{"formula": "Zn2MnPN4", "sg": "Amm2, no. 38", "xc": "LDA", "maximum site-projected spin moment [Bohr magnetons]": 3.345}
{"formula": "SrRhAg2F8", "sg": "I-4m2, no. 119", "xc": "HSE06", "maximum site-projected spin moment [Bohr magnetons]": 1.070}
{"formula": "MgMnF6", "sg": "Fm-3m, no. 225", "case": "↑↓↑↓ spin order", "xc": "PBEsol", "maximum site-projected spin moment [Bohr magnetons]": 2.311, "relative total energy (ferromagnetic start = 0) [meV per Mn atom]": -4.200}
{"formula": "LiMnAu2", "sg": "Fm-3m, no. 225", "case": "uudd state", "xc": "PBEsol+SOC", "maximum site-projected spin moment [Bohr magnetons]": 3.830, "max. abs. orbital moment on a single atom [Bohr magnetons]": 0.019}
{"formula": "CoI2", "case": "2D sheet, constrained to the CdI2 lattice", "xc": "LDA", "maximum site-projected spin moment [Bohr magnetons]": 0.901}
{"formula": "Ba2FeF6", "sg": "I4/mmm, no. 139", "case": "magnetic moments reversed on every other (101) plane", "xc": "r2SCAN", "maximum site-projected spin moment [Bohr magnetons]": 3.667, "energy relative to the ferromagnetically initialized state [meV per Fe atom]": -24.12, "measured": "Ba2FeF6 (I4/mmm): ordered moment = 3.46 μB (for Fe, 4.2 K)"}
{"formula": "MgV2O4", "sg": "R3m, no. 160", "xc": "r2SCAN", "remark": "not the ground state", "maximum site-projected spin moment [Bohr magnetons]": 1.911, "measured": "MgV2O4 (tetragonally distorted spinel, I-4m2): ordered moment = 0.47 μB (for V, neutron diffraction)"}
{"formula": "CaMnCl4", "sg": "P2/m, no. 10", "xc": "r2SCAN+rVV10+SOC", "maximum site-projected spin moment [Bohr magnetons]": 4.538, "max. abs. orbital moment on a single atom [Bohr magnetons]": 0.001}
{"formula": "SrMnSn", "sg": "P4/nmm, no. 129", "case": "at 0.5 GPa", "xc": "GAM", "maximum site-projected spin moment [Bohr magnetons]": 4.141}
{"formula": "Y2MnZrS6", "sg": "R3", "case": "spins up-up-down", "xc": "GAM", "maximum site-projected spin moment [Bohr magnetons]": 4.466, "relative total energy (ferromagnetic start = 0) [meV per Mn atom]": -0.593}
{"formula": "SrCoPdO6", "sg": "P-31m, no. 162", "xc": "HSE06", "maximum site-projected spin moment [Bohr magnetons]": 1.217}
{"formula": "NaMoTl2F6", "sg": "Fm-3m, no. 225", "xc": "HSE06", "maximum site-projected spin moment [Bohr magnetons]": 2.597}
{"formula": "CrAs2", "sg": "Pnn2, no. 34", "case": "at 10 GPa", "xc": "PBEsol", "maximum site-projected spin moment [Bohr magnetons]": 1.835}
{"formula": "Cs2RbCrF6", "sg": "Fm-3m", "xc": "r2SCAN+rVV10", "maximum site-projected spin moment [Bohr magnetons]": 2.544}
{"formula": "Mg6MnO8", "sg": "Fm-3m, no. 225", "xc": "LDA", "maximum site-projected spin moment [Bohr magnetons]": 2.653}
{"formula": "C10H12Cl2CuN4O2", "sg": "P-1, no. 2", "xc": "r2SCAN", "maximum site-projected spin moment [Bohr magnetons]": 0.600}
{"formula": "LaNiNb2O7F", "sg": "P4/mmm, no. 123", "xc": "PBEsol", "maximum site-projected spin moment [Bohr magnetons]": 1.591}
{"formula": "CaTiF5", "sg": "C2/c, no. 15", "xc": "PBEsol+SOC", "maximum site-projected spin moment [Bohr magnetons]": 0.889, "max. abs. orbital moment on a single atom [Bohr magnetons]": 0.035}
{"formula": "C8H20AsLiO4", "sg": "C2/c, no. 15", "case": "at 6 GPa", "xc": "LDA+SOC", "maximum site-projected spin moment [Bohr magnetons]": 0.691, "max. abs. orbital moment on a single atom [Bohr magnetons]": 0.016}
{"formula": "Hf4CrC2N3", "sg": "I4mm, no. 107", "xc": "HISS", "remark": "not the ground state", "maximum site-projected spin moment [Bohr magnetons]": 2.572}
{"formula": "BaCaCo2O8", "sg": "C2, no. 5", "xc": "r2SCAN", "maximum site-projected spin moment [Bohr magnetons]": 0.770}
{"formula": "VSn2O6", "sg": "P4_2/mnm, no. 136", "xc": "PBEsol", "remark": "not the ground state", "maximum site-projected spin moment [Bohr magnetons]": 0.952, "median of the optical transition energies [eV]": 4.657}
{"formula": "C4H24Cl2N8NiO8S4", "sg": "P-1", "xc": "PBEsol", "maximum site-projected spin moment [Bohr magnetons]": 1.536}
{"formula": "BaCu3O4", "sg": "Cmmm", "case": "-2.25% uniaxial strain along [100]", "xc": "PBEsol", "remark": "doubtful", "maximum site-projected spin moment [Bohr magnetons]": 0.172, "elastic strain energy [meV per atom]": 4.779}
{"formula": "Mn2GeBr6", "sg": "P-31m", "case": "P-31m order with 67% unlike pairs", "xc": "LDA", "maximum site-projected spin moment [Bohr magnetons]": 4.259}
{"formula": "wolframite-type NiMoO4", "sg": "P2/c, no. 13", "xc": "HSE06", "maximum site-projected spin moment [Bohr magnetons]": 1.715, "median of the optical transition energies [eV]": 6.808, "measured": "NiMoO4 (C2/m): ordered moment = 1.45 μB (for Ni, 1.5 K, neutron powder diffraction)"}
{"formula": "LiErNiSn", "sg": "F-43m, no. 216", "xc": "r2SCAN", "maximum site-projected spin moment [Bohr magnetons]": 2.870}
{"formula": "WCo4Al", "sg": "F-43m, no. 216", "xc": "HSE06", "remark": "doubtful", "maximum site-projected spin moment [Bohr magnetons]": 1.961}
{"formula": "spinel CdCr2S4", "sg": "Fd-3m, no. 227", "xc": "BLYP", "maximum site-projected spin moment [Bohr magnetons]": 3.000, "measured": "ordered moment = 3 μB (normal cubic spinel, single crystal, for Cr, 2 K, SQUID magnetometry)"}
{"formula": "BaSc2FeO6", "sg": "R-3, no. 148", "xc": "rSCAN", "maximum site-projected spin moment [Bohr magnetons]": 1.862}
{"formula": "CoIr4Fe3", "sg": "I4/mmm, no. 139", "xc": "PBEsol", "maximum site-projected spin moment [Bohr magnetons]": 2.130}
{"formula": "wolframite-type FeNbO4", "case": "(001) biaxial strain, ε = +1%", "xc": "LDA+U", "maximum site-projected spin moment [Bohr magnetons]": 4.205}